When nickel orthotellurate (R3) is calculated with HSE, the calculated band gap is 3.53 eV. Experiment gives it a band gap of 2.6 eV (single crystal, optical transmittance). When tetragonal LaVO4 (I41/amd) is calculated with HSE, the calculated least direct gap is 4.70 eV and the density is 4.64 g/cm³. When In (P-3m1) is calculated with r2SCAN+rVV10, the magnetic moment is 0.00 μB per atom. We ran a learned potential, on a structure that it relaxed and DFT didn't on Ga5In7Sn3Zr5 (Cccm) (partner: Fe(001), face: (0 0 1)) and found that its work of adhesion to Fe(001) by a learned potential, on a structure that it relaxed and DFT didn't is 4.15 J/m². We ran r²SCAN on a dilute O dopant in C5Sc4TaTi (C2) and found that its heat of solution of O on C's site is -7.22 eV, its heat of solution of O on C's site at saturation is -0.37 eV and its change of volume by one atom of O on C's site is -5.1 Å³. When the (0001) surface plane of AlCLi (R-3m) is calculated with r2SCAN+rVV10, the ionization energy is 2.64 eV. When the (100) surface of WO(PO4)F (P-1) is calculated with r2SCAN+rVV10, the semilocal ionisation energy is 9.82 eV and the semilocal electron affinity is 6.24 eV. We ran r2SCAN+rVV10 on tetraindium tritelluride (Pnnm) and found that its formation energy is -0.38 eV per atom. Experiment gives it a formation enthalpy of -235.5 kJ/mol (powder, 298.15 K, bomb calorimetry of the reaction with Te to InTe). We ran RPBE on the (10-10) surface of EuTl3 (P63/mmc) (remark: on (10−10), nearest to Eu and Tl) and found that its energy of N2's fragments side by side in RPBE is 1.25 eV. We ran r²SCAN on NbOsBe2 (Fm-3m) and found that its formation energy is -0.12 eV per atom. When HN2O2PRa2 (P2_12_12_1) is calculated with r2SCAN+D4, the formation energy is -1.83 eV per atom. When Ir5Si3 (R-3m) is calculated with MS2, the density is 15.33 g/cm³ and the states at Fermi level is 0.36 per eV per atom.